Computed values

r2SCAN run on monoclinic Ti11ZrO24 (Cm, No. 8) finished: atomic volume = 12.1 Å3/atom
r2SCAN run on orthorhombic TaInN2 (Ima2, No. 46) finished: atomic volume = 17.1 Å3/atom
r2SCAN run on La2Mn2Ni15 (R-3m) finished: atomic volume = 13.1 Å3/atom
r2SCAN run on tetragonal ordered Mg0.25Zn0.75Se (I-42m, No. 121) finished: atomic volume = 23.6 Å3/atom
r²SCAN+U run on HgMn4In2Te4O24 (P-1) finished: atomic volume = 12.1 Å3/atom
r2SCAN run on BaSr2Fe2N4 (Pnnm) finished: atomic volume = 18.7 Å3/atom
r2SCAN run on orthorhombic RuTiCuO6 (Pna2_1, No. 33) finished: atomic volume = 10.1 Å3/atom
r2SCAN run on cubic OsFeTiSi (F-43m, No. 216) finished: atomic volume = 12.5 Å3/atom
r2SCAN run on orthorhombic ordered W2Ge0.5Si2.5 (Pmma, No. 51) finished: atomic volume = 13.9 Å3/atom
r2SCAN run on monoclinic PdNiSi2 (P2_1/m, No. 11) finished: atomic volume = 13.4 Å3/atom
r2SCAN run on monoclinic Hf3Sr2O8 (C2/m, No. 12) finished: atomic volume = 15.2 Å3/atom
r2SCAN run on tetragonal Rh2DyB2 (I4/mmm, No. 139) finished: atomic volume = 13.6 Å3/atom
r²SCAN+U run on monoclinic Ti5Cu2O12 (P2_1/c, No. 14) finished: atomic volume = 10.3 Å3/atom
r2SCAN run on cubic SnNi4Y (F-43m, No. 216) finished: atomic volume = 14.3 Å3/atom
r2SCAN run on Nb3GaSi5 (Cmcm) finished: atomic volume = 15.1 Å3/atom
r²SCAN+rVV10 run on RbNb16Si4Te16 (P4/m) finished: atomic volume = 28.3 Å3/atom
r2SCAN run on tetragonal SnOs2Zr3LaBaS (P4/nmm, No. 129) finished: atomic volume = 25.2 Å3/atom
r²SCAN+rVV10 run on tetragonal ordered Ge0.25Si0.75 (I-42d, No. 122) finished: atomic volume = 20.6 Å3/atom
r2SCAN run on monoclinic ordered Ba0.25Sr0.75Ag (Pm, No. 6) finished: atomic volume = 32.7 Å3/atom
r2SCAN run on cubic AlMnAu2 (Fm-3m, No. 225) finished: atomic volume = 16.1 Å3/atom
r²SCAN+rVV10 run on W3SbSe5 (Cm) finished: atomic volume = 20.9 Å3/atom
r2SCAN run on monoclinic Ti5HfMg3O3N6 (C2/m, No. 12) finished: atomic volume = 9.8 Å3/atom
r²SCAN+rVV10 run on tetragonal Ta2Sb (P4/nmm, No. 129) finished: atomic volume = 21.0 Å3/atom
HSEsol run on monoclinic SrSO4 (P2_1/c, No. 14) finished: atomic volume = 13.0 Å3/atom; vs experiment: SrSO4 (Pnma): volume 12.83 Å³/atom (diffraction)
r²SCAN+rVV10 run on trigonal Si2B7C2P7 (P3m1, No. 156) finished: atomic volume = 11.3 Å3/atom
r2SCAN run on monoclinic HfMg2N3 (C2/m, No. 12) finished: atomic volume = 11.0 Å3/atom
r2SCAN run on monoclinic Co8Y7O24 (Cm, No. 8) finished: atomic volume = 10.5 Å3/atom
r2SCAN run on tetragonal Al2CoFe (I4/mmm, No. 139) finished: atomic volume = 11.9 Å3/atom
r²SCAN+rVV10 run on monoclinic Al3SbP2 (Cc, No. 9) finished: atomic volume = 22.9 Å3/atom
r2SCAN run on triclinic AlBeZn3AsS4 (P1, No. 1) finished: atomic volume = 19.1 Å3/atom
r2SCAN run on monoclinic Zr3O3N2 (Cc, No. 9) finished: atomic volume = 14.5 Å3/atom
PBE0 run on tetragonal HfSr2O4 (P4_2/ncm, No. 138) finished: atomic volume = 15.2 Å3/atom